DFT results

Task: estimate the GGA-PBE result for the (001) surface of Nb3CN2 (Immm) (9.4 Å film).
Answer: calculated electronic band gap 0.00 eV

Task: estimate the MACE-MPA-0 (machine-learned potential) result for fluorite-type CoSi2 (110) (Fm-3m, No. 225) (5.6 Å slab).
Answer: γ_surf 1.58 J/m²

When LiNbO3 (R3c) is measured, the smallest direct gap is 3.9 eV (single crystal, 298 K, direct transition).
Task: estimate the GGA-PBE result for ferroelectric LiNbO3 (R3c).
Answer: calculated Eg^dir 3.437 eV

Experiment gives MoO3 (Pnma) a volume of 12.68 Å³/atom (diffraction).
Task: estimate the CHGNet 0.3.0 (machine-learned potential) result for cubic MoO3.
Answer: V/N 14.2 A^3/atom

Q: What does rev-vdW-DF2 give for Br substituting for S (next to 3 Ta) in TaMoS4 (P-6m2) (1 in 16) (remark: doubtful: it includes the strain energy of another functional's geometry)?
A: The ΔE_sub is -0.03 eV.

Measurements on bulk ZrN (NaCl type, Fm-3m) find a band gap of 0 eV (a metal, no gap).
Task: estimate the GGA-PBE result for the (001) surface of rock-salt ZrN (Fm-3m) (9.2 Å film).
Answer: calculated electronic band gap 0.00 eV

Q: What does GGA-PBEsol give for a neutral Rh vacancy in RhF3 (R-3c) (32-atom cell, Rh-rich)?
A: The defect formation energy is 3.30 eV.

Task: estimate the r²SCAN result for the (101) facet of nickel thallium sulfide Ni2TlS2 (I4/mmm, No. 139) (7.1 Å slab).
Answer: E_vac − EF 4.79 eV

Task: estimate the GGA-PBE result for the (010) surface of CoFe (Cmmm) (4.0 Å film).
Answer: γ_surf 2.19 J/m²

Task: estimate the PW91 result for the (100) surface of HgGeSe2 (Pmn21) (7.8 Å film).
Answer: electron affinity (EA) 5.01 eV

Task: estimate the GGA-PBE result for K3TaSb2O9 (P-3m1, No. 164).
Answer: calculated largest Eg near the Fermi energy 1.260 eV and calculated energy of the lowest unoccupied state relative to the highest occupied state 1.260 eV

Task: estimate the GGA-PBEsol result for silicon at the antimony position (SiSb) (next to 3 Ge and 1 Hg) in HgGeSb2 (R3m, No. 160) (sublattice concentration 1/14).
Answer: lattice parameter a 4.409 angstrom, cell length c 21.91 angstrom, average nearest-neighbor distance at the 4-coordinate dopant site 2.487 angstrom and relative variation of the volume per atom -2.736 %

Q: What does DFT-LDA give for a sheet of GeBiSbTe4 (R3m) (1 layer)?
A: The VBM depth below vacuum is 5.25 eV.

Q: What does GGA-PBEsol give for the hafnium titanium zirconium oxide Hf2TiZrO8 (P-42m, No. 111)?
A: The volumetric mass density is 8.151 g/cm3, the average distance from each atom to its closest neighbor is 1.989 angstrom, the lattice parameter a is 5.024 angstrom, the cell length c is 5.037 angstrom, the average nearest-neighbor distance around Hf (CN = 4) is 2.077 angstrom and the average nearest-neighbor distance around Ti (CN = 4) is 1.860 angstrom.

Task: estimate the revPBE+D3(BJ) result for LiCuS (P63/mmc) (remark: doubtful: it includes the strain energy of another functional's geometry).
Answer: formation enthalpy -0.78 eV atom⁻¹

When GaSe (phase not stated) is measured, the ionisation energy is 5.4 eV.
Q: What does PBE+D3(BJ) give for a nanosheet of beta-GaSe (P63/mmc, No. 194) (3 layers thick)?
A: The VBM depth below vacuum is 5.30 eV.

Q: What does GFN1-xTB (tight binding) give for ZrTiSe2S2 (Cmmm) (remark: doubtful: it relaxed to a cell whose proportions differ from the given one's by over 8%)?
A: The highest zone-center phonon frequency of the computed cell is 358.8 1/cm and the ΔE_mix vs. Cmmm ZrTiS4 and Cmmm ZrTiSe4 is -1.291 meV per atom.

Q: What does revPBE+D3(BJ) give for the (001) surface of CaBi2 (Cmcm) (6.8 Å film)?
A: The E_vac − EF is 3.79 eV.

Q: What does HSE06@PBE give for SnSi3C4 (11-20) (P3m1, No. 156) (8.0 Å slab)?
A: The calculated Eg^dir is 1.095 eV.

Q: What does r²SCAN give for P substituting for S (site 1 of 4) in NbW2MoS8 (P-6m2) (1 in 24) (remark: doubtful)?
A: The DOS within ~0.4 eV of EF is 0.253 states/eV per atom.

Q: What does GGA-PBEsol give for a neutral silicon monovacancy (VSi) (next to 3 Ge and 1 Sn) in SnSiGe2 (P3m1, No. 156) (32-site supercell)?
A: The calculated energy of the lowest unoccupied state relative to the highest occupied state is 0.000 eV.

Q: What does revPBE give for the (010) facet of titanium silicide TiSi (Cmmm, No. 65) (8.3 Å slab)?
A: The γ_surf is 1.13 J/m².

Task: estimate the CHGNet 0.3.0 (machine-learned potential) result for WC-type MoP (11-20) (9.6 Å slab).
Answer: γ_surf 1.14 J/m²

Task: estimate the PBEsol+D3(BJ) result for antimony at the carbon position (SbC) in 2H-SiC (P63mc, No. 186) (sublattice concentration 1/24) (remark: doubtful: it includes the strain energy of another functional's geometry).
Answer: ΔE_sub 7.08 eV

In experiments on Ge2Sb2Te5 (metastable rock salt, Fm-3m), the work function is 5.1 eV (film, (111) face, laser photoemission).
Q: What does vdW-DF-cx give for Ge2Sb2Te5 (010) (Cm, No. 8) (9.0 Å slab)?
A: The E_vac − EF is 4.70 eV.

Q: What does GGA-PBE give for indium at the gallium position (InGa) (site 1 of 2) in gallium aluminum nitride GaAlN2 (P3m1, No. 156) (sublattice concentration 1/8) (remark: doubtful: it includes the strain energy of another functional's geometry)?
A: The ΔE_sub is 1.56 eV.

Task: estimate the DFT-LDA result for CsCaBr3 (P63/mmc).
Answer: calculated Eg^dir 3.965 eV

In the lab, the (110) surface of InP (F-43m) shows an ionisation energy of 5.69 eV (zincblende, (110) face, 300 K, photoemission).
Task: estimate the HSE06@PBE result for zincblende InP (110) (F-43m, No. 216) (16.6 Å slab).
Answer: VBM depth below vacuum 5.56 eV

Q: What does r2SCAN+D3(BJ) give for Na3BSe2S (Cc, No. 9)?
A: The hole conductivity effective mass (directional harmonic mean) is 1.731 m₀ and the ΔE_mix vs. C2/c Na3BS3 and C2/c Na3BSe3 is 2.345 meV per atom.

Q: What does r²SCAN give for a neutral tellurium monovacancy (VTe) in ZnHgSTe (P3m1, No. 156) (36-site supercell)?
A: The mean radial shift ⟨Δr⟩ of the defect's first neighbours (negative if inward) is -0.415 angstrom and the largest host-atom relaxation distance is 2.747 angstrom.

Q: What does PBE0 give for selenium at the bromine position (SeBr) (site 1 of 2) in Li3Cl2Br (P3m1, No. 156) (Se doping level: 12.5%) (remark: doubtful)?
A: The net spin magnetic moment per cell is 1 μ_B.

Task: estimate the r2SCAN+D3(BJ) result for neutral copper in an interstitial position (Cu_i) in TaWSSe3 (P3m1, No. 156) (24-atom cell, μi = μi(pure element)).
Answer: defect formation energy 0.50 eV